Formula  Symmetry  Functional  Remark  Result  lab value
K6O2IBr  P4/mmm  HSE06  -  theoretical least direct gap 2.28 eV; theoretical band gap with spin-orbit coupling 2.27 eV; theoretical least direct gap with spin-orbit coupling 2.27 eV  -
C₁₅H₁₁Cl₂NO₂  P1̄, no. 2  HSE06  -  theoretical least direct gap 3.40 eV; theoretical band gap with spin-orbit coupling 3.17 eV  -
ZnIn₂S₄  I4̄2m, no. 121  HSE06  -  theoretical least direct gap 2.53 eV; theoretical band gap with spin-orbit coupling 2.51 eV  ZnIn2S4 (hexagonal, P63mc): band gap = 2.4 eV (powder, UV-vis diffuse reflectance); ZnIn2S4 (layered): band gap = 2.87 eV (300 K, E perpendicular to c, absorption)
HgCdGe₂O₆  C2/c, no. 15  r2SCAN  -  theoretical least direct gap 2.19 eV; theoretical band gap with spin-orbit coupling 2.04 eV  -
KNiPaO4  Imma  r2SCAN+U  -  theoretical least direct gap 3.24 eV; theoretical band gap with spin-orbit coupling 3.01 eV  -
BaErMn₂O₅  P4/nmm, no. 129  HSE06  4f levels left out  theoretical least direct gap 1.95 eV  -
NaGeSbO₅  C2/c, no. 15  HSE06  -  theoretical least direct gap 4.14 eV; theoretical band gap with spin-orbit coupling 4.14 eV; theoretical least direct gap with spin-orbit coupling 4.14 eV  -
C₂H₆Zn  P2₁/c, no. 14  HSE06  -  theoretical least direct gap 5.64 eV; theoretical band gap with spin-orbit coupling 5.46 eV  -
KSr₂PuCl₈  P2/m, no. 10  r2SCAN+rVV10  -  theoretical least direct gap 1.15 eV; theoretical band gap with spin-orbit coupling 0.98 eV  -
Na₃Li₃HgCl₈  R3̄m, no. 166  HSE06  -  theoretical least direct gap 3.90 eV; theoretical band gap with spin-orbit coupling 3.87 eV; theoretical least direct gap with spin-orbit coupling 3.87 eV  -
Rb₂MnNp₂S₆  C2/m, no. 12  r2SCAN+rVV10  -  theoretical least direct gap 1.00 eV; theoretical band gap with spin-orbit coupling 0.90 eV  -
YAuSnS₃  Pnma, no. 62  r2SCAN  -  theoretical least direct gap 1.09 eV; theoretical band gap with spin-orbit coupling 1.04 eV  -
Ba₂LaBiO₆  C2/m, no. 12  HSE06  -  theoretical least direct gap 3.72 eV; theoretical band gap with spin-orbit coupling 3.46 eV; theoretical least direct gap with spin-orbit coupling 3.76 eV  optical gap = 1.77 eV (monoclinic double perovskite, powder, diffuse reflectance)
RaTiO3  Pm-3m  r2SCAN  -  theoretical least direct gap 2.05 eV; theoretical band gap with spin-orbit coupling 1.85 eV  -
Dion–Jacobson layered perovskite CsBiNb₂O₇  -  HSE06  -  theoretical least direct gap 4.10 eV; theoretical band gap with spin-orbit coupling 3.93 eV; theoretical least direct gap with spin-orbit coupling 4.10 eV  -
In₂Te₃  C2/m, no. 12  r2SCAN+rVV10  -  theoretical least direct gap 0.53 eV; theoretical band gap with spin-orbit coupling 0.49 eV  In2Te3 (F-43m): smallest direct gap = 1.14 eV (298 K); In2Te3 (sphalerite, high-temperature, F-43m): band gap = 1.0 eV (298 K, approximate)
Li3PrAs2  P-3m1  HSE06  4f levels left out  theoretical least direct gap 1.29 eV  -
C8H15Cl3HgN2  Cc  HSE06  -  theoretical least direct gap 4.46 eV; theoretical band gap with spin-orbit coupling 4.47 eV; theoretical least direct gap with spin-orbit coupling 4.47 eV  -
KCr(C2O4)2·2H2O  C2/m  HSE06  -  theoretical least direct gap 5.13 eV  -
C₂₀H₂₂Br₂I₂N₈O₄S₂  P1̄, no. 2  HSE06  -  theoretical least direct gap 3.19 eV; theoretical band gap with spin-orbit coupling 2.95 eV; theoretical least direct gap with spin-orbit coupling 2.97 eV  -
BaNiSe₂  P4/nmm, no. 129  HSE06  -  theoretical least direct gap 0.36 eV  -
TlICl₄  Fddd, no. 70  HSE06  -  theoretical least direct gap 3.07 eV; theoretical band gap with spin-orbit coupling 2.58 eV; theoretical least direct gap with spin-orbit coupling 3.05 eV  -
La₃N₂Cl₃  Cmcm, no. 63  r2SCAN+rVV10  -  theoretical least direct gap 2.02 eV  -
Ca₂MoN₃  P1̄, no. 2  HSE06  -  theoretical least direct gap 1.96 eV; theoretical band gap with spin-orbit coupling 1.86 eV  -